{"compound": "cubic In4AsP3", "space_group": "P-43m, #215", "system": "N incorporated on the As sublattice (NAs), 1 in 4", "method": "HSE06", "computed widest DOS gap near the Fermi level EF [eV]": 0.838, "computed ε(lowest unoccupied) − ε(highest occupied) [eV]": 0.838}
{"compound": "rhombohedral BiSbSe2Te", "space_group": "R3m, #160", "method": "PBE+D3(BJ)", "effective mass of electrons [m_e]": 0.12}
{"compound": "monoclinic InAl3Sb2As2", "space_group": "C2, #5", "method": "HSE06+D4", "computed widest DOS gap near the Fermi level EF [eV]": 1.808, "computed ε(lowest unoccupied) − ε(highest occupied) [eV]": 1.808}
{"compound": "monoclinic Pd5Cu2", "space_group": "C2/m, #12", "method": "PET-OMat-S (machine-learned potential)", "K0 [GPa]": 154}
{"compound": "M'-YTaO4", "space_group": "P2/c", "system": "(010) surface, 10.8 Å film", "method": "HSE06@PBE", "computed band-gap energy [eV]": 6.1, "experimental value": "YTaO4 (P2/c): optical gap 5.1 eV (at an unstated temperature, from absorption and luminescence, on a powder)"}
{"compound": "InGaS2", "space_group": "P-6m2", "system": "neutral In vacancy, 32-atom cell", "method": "PBE+D3(BJ)", "remark": "doubtful: the moment doesn't fit the electron count, so bands are partly filled on this k-mesh", "total spin magnetic moment of the cell [μ_B]": 0.563, "maximum local spin moment [μ_B]": 0.128}
{"compound": "MnNiCl2Br2", "space_group": "C2/m", "system": "sheet, 2 layers", "method": "rVV10", "cleavage energy [J m⁻²]": 0.3}
{"compound": "monoclinic GaAl3As2SbP", "space_group": "Pm, #6", "method": "SevenNet-0 (machine-learned potential)", "formation energy from the elements [eV/atom]": -0.4}
{"compound": "Mg5Au", "space_group": "R32", "system": "neutral Au-on-Mg antisite (next to 3 Au and 9 Mg), 24-atom cell", "method": "r²SCAN", "density of states within about 0.4 eV of the Fermi energy [states/eV per atom]": 0.322}
{"compound": "monoclinic Sn3Si2GeO12", "space_group": "P2, #3", "method": "MACE-MPA-0 (machine-learned potential)", "arithmetic mean of the Voigt and Reuss shear moduli [GPa]": 19.49, "isotropic Young's modulus in the Voigt–Reuss–Hill (VRH) scheme [GPa]": 48.58, "highest Γ-point phonon frequency of the simulation cell [cm⁻¹]": 940.4, "νH": 0.246, "isotropic aggregate VP [km s⁻¹]": 3.725, "vt (polycrystal) [km s⁻¹]": 2.162}
{"compound": "Ba2SrPbO", "space_group": "P4/mmm", "system": "Zr substituting for Sr, under +3.6% of biaxial strain in the (001) plane, 16.7% Zr", "method": "PBE", "remark": "doubtful: the moment doesn't fit the electron count, so bands are partly filled on this k-mesh", "total spin magnetic moment of the cell [μ_B]": 1.449, "maximum local spin moment [μ_B]": 0.609}
{"compound": "rhombohedral Zn2STe", "space_group": "R3m, #160", "system": "neutral vacant Zn site (VZn) (next to 3 S and 1 Te), 28-atom cell", "method": "PBE+D3", "computed widest DOS gap near the Fermi level EF [eV]": 1.011, "computed ε(lowest unoccupied) − ε(highest occupied) [eV]": 0.000, "experimental value": "undoped ZnS0.5Te0.5 (alloy): band gap 2.36 eV"}
{"compound": "tetragonal InGa3Al2N6", "space_group": "P-4m2, #115", "system": "Sc incorporated on the In sublattice (ScIn), 1 in 4", "method": "revPBE", "remark": "doubtful: it includes the strain energy of another functional's geometry", "energy of substitution [eV]": -3.8}
{"compound": "cubic Ba2ZrTiO6", "space_group": "Fm-3m, #225", "system": "neutral vacant Ba site (VBa), 40-atom cell, from the pure elements", "method": "r²SCAN", "E_f [eV]": 9.7}
{"compound": "monoclinic CoNiGeSi", "space_group": "P21, #4", "system": "(100) slab, 13.7 Å film", "method": "LDA", "workfunction [eV]": 4.9}
{"compound": "PbSiGe2", "space_group": "P3m1", "system": "neutral Pb vacancy (next to 4 Ge), 32-atom cell", "method": "LAK", "density of states within about 0.4 eV of the Fermi energy [states/eV per atom]": 0.254}
{"compound": "monoclinic Sn2Ge3", "space_group": "C2/m, #12", "method": "vdW-DF-C09", "remark": "doubtful: it includes the strain energy of another functional's geometry", "formation energy from the elements [eV/atom]": 0.0}
{"compound": "rhombohedral Y3TiO6", "space_group": "R3, #146", "method": "PBEsol", "remark": "doubtful: it includes the strain energy of another functional's geometry", "ΔE_mix vs. R-3c Y2O3 and R-3c Ti2O3 [meV/atom]": 77.95}
{"compound": "rock-salt CaSe", "space_group": "Fm-3m", "method": "RPBE", "remark": "doubtful: it includes the strain energy of another functional's geometry", "formation energy from the elements [eV/atom]": -2.1, "experimental value": "formation enthalpy -368.4 kJ/mol"}
{"compound": "Zn2SSe", "space_group": "P63mc", "system": "(10-10) surface, 6.8 Å film", "method": "SevenNet-0 (machine-learned potential)", "surface energy σ [J m⁻²]": 0.4}
{"compound": "ZrSnGeSiO8", "space_group": "Pm", "system": "N substituting for O (next to 2 Ge and 1 Sn), 12.5% N", "method": "r²SCAN", "total spin magnetic moment of the cell [μ_B]": 0.999}
{"compound": "Cd3S2Se", "space_group": "Cm", "system": "Te substituting for Se (site 1 of 2), 1 in 6", "method": "PBEsol", "energy of substitution [eV]": 0.6}
{"compound": "monoclinic TaTiAl8", "space_group": "P2/m, #10", "method": "PBE", "density of states within about 0.2 eV of the Fermi energy [states/eV per atom]": 0.529}
{"compound": "orthorhombic Fe2CoPd", "space_group": "Cmcm, #63", "method": "EAM (force field)", "average volume per atom [Å^3/atom]": 12}
{"compound": "WZ indium arsenide", "system": "(11-20) slab, 10.7 Å film", "method": "r²SCAN+D3(BJ)", "electron affinity (EA) [eV]": 4.1, "experimental value": "InAs (phase not stated): electron affinity 4.9 eV (vacuum-cleaved surface)"}
{"compound": "2H-silver", "system": "(11-20) slab, 7.3 Å film", "method": "PBE", "average nearest-neighbor distance ⟨dNN⟩ [Å]": 2.836, "height difference between the highest and lowest nuclei in the film [Å]": 5.648, "closest atom–atom distance [Å]": 2.824}
{"compound": "CuPt-ordered InGaSb2", "system": "(11-20) slab, 9.1 Å film", "method": "r²SCAN", "electron affinity (EA) [eV]": 3.9}
{"compound": "BiInSe3", "space_group": "C2/m", "method": "PET-OMat-S+D3(BJ) (machine-learned potential)", "min. optical phonon freq. at Γ (imag. as negative) [cm⁻¹]": 41.14}
{"compound": "cubic barium stannate", "method": "PBEsol", "arithmetic mean of the Voigt and Reuss shear moduli [GPa]": 97.06, "isotropic Young's modulus in the Voigt–Reuss–Hill (VRH) scheme [GPa]": 239.9, "elastic tensor component C11 [GPa]": 285.0, "elastic tensor component C12 [GPa]": 84.88, "elastic tensor component C44 [GPa]": 95.12, "νH": 0.236, "experimental value": "shear modulus 99.9 GPa (polycrystal, 95% dense, ultrasonic pulse-echo), Young's modulus 244 GPa (powder, ultrasonic pulse-echo), Poisson's ratio 0.22 (ceramic, 298 K, 95% dense, derived from measured E and G)"}
{"compound": "Pt2Mo-type VNi2", "space_group": "Immm, #71", "method": "PW91", "density of states within about 0.2 eV of the Fermi energy [states/eV per atom]": 0.851, "⟨vF⟩ [10⁵ m/s]": 3.521}
{"compound": "rhombohedral SnSb2Se2Te2", "space_group": "R3m, #160", "system": "2D slab, 1 layer", "method": "r²SCAN+rVV10", "remark": "doubtful", "ionisation energy [eV]": 5.2}
{"compound": "cubic VRu2Fe", "space_group": "Fm-3m, #225", "method": "PBEsol", "density of states within about 0.4 eV of the Fermi energy [states/eV per atom]": 0.960, "maximum local spin moment [μ_B]": 2.888}